Computed values

rhombohedral LaOF [R-3m] by vdW-DF3-opt2 => net magnetic moment μ 0.00 μB per atom
MoO5V [P4/nmm, tetragonal], bands: r2scan by constrained RPA (on r2SCAN's bands without spin) => Hubbard parameter U of the frontier d bands in the constrained random-phase approximation 2.7 eV, U/W (cRPA, frontier d bands) 1.91, energy cost of moving an electron between two ions divided by the hopping broadening of its orbitals 1.91
La8Fe2As9 [C2/m] by r²SCAN => cell volume per atom 27.4 Å³ per atom
Cd6Cs2Te7 [P-3, trigonal] by HSE06 => theoretical minimum direct energy gap 2.07 eV
Ag2NO3 [I-42m, tetragonal] by optB86b-vdW => cell volume per atom 15.2 Å³ per atom
Mn5O8 [C2/m] by PBE+U => maximum local moment m_max 4.13 μ_B, net magnetization 1.53 T, energy change from FM to the most stable non-FM ordering 15 meV per magnetic atom; vs measured: ordered moment 2.4 μB (for Mn, 9 K, neutron powder diffraction)
Br2I3Ta [Pmmn, orthorhombic] by r2SCAN+D4 => E_latt 65.7 kJ mol⁻¹
F4Ti [I4/mmm, tetragonal] by r2SCAN+rVV10 => theoretical density 3.50 g cm⁻³, energy of cohesion 5.30 eV atom⁻¹; vs measured: F4Ti (Pnma): density 2.798 g/cm³ (293.7 K), cohesive energy 5.06 eV per atom (heats of formation)